When Y2PN [P4/mmm] is calculated with PET-OMat-S (machine-learned potential), the volume is 19.1 Å³/atom.

We ran GFN1-xTB (tight binding) on TaSi3Ge4 [P-43m] and found that its volume is 22.9 Å³/atom.

We ran SevenNet-l3i5 (machine-learned potential) on ordered Cd$_{0.5}$Zn$_{0.5}$O [P3m1] and found that its volume is 14.7 Å³/atom.

We ran SevenNet-0 (machine-learned potential) on Mg$_{4}$SnSiO$_{8}$ [P2/m] (at 12 GPa) and found that its volume is 9.5 Å³/atom.

We ran DFT (PBE) on Al$_{3}$N$_{2}$As [P3m1] and found that its volume is 13.9 Å³/atom.

We ran MEAM (force field) on L10 CoPt and found that its volume is 13.5 Å³/atom. Measurements on it find a volume of 13.34 Å³/atom (diffraction).

When the lithium lanthanum copper germanide LiLaCu$_{4}$Ge$_{4}$ [P4mm] is calculated with DFT (PBEsol), the volume is 17.0 Å³/atom.

We ran PBE+D3(BJ) on ordered ScTe$_{0.5}$Se$_{0.5}$ [P3m1] (uniaxial [1-100] strain of -1.5%) and found that its volume is 23.7 Å³/atom.

When Al$_{2}$B$_{2}$N$_{3}$As [P3m1] is calculated with DFT (PBEsol), the volume is 10.3 Å³/atom.

When half-Heusler TiCoSb [F-43m] (at 4 GPa) is calculated with LDA+U+SOC, the volume is 15.4 Å³/atom.

We ran DFT (PBE) on Mg$_{2}$SnSe$_{2}$Te [P3m1] (at 1.5 GPa) and found that its volume is 24.4 Å³/atom.

When In$_{3}$GaAsSb$_{3}$ [Cm] (uniaxial [100] strain of +1.5%) is calculated with DFT (PBEsol), the volume is 31.6 Å³/atom.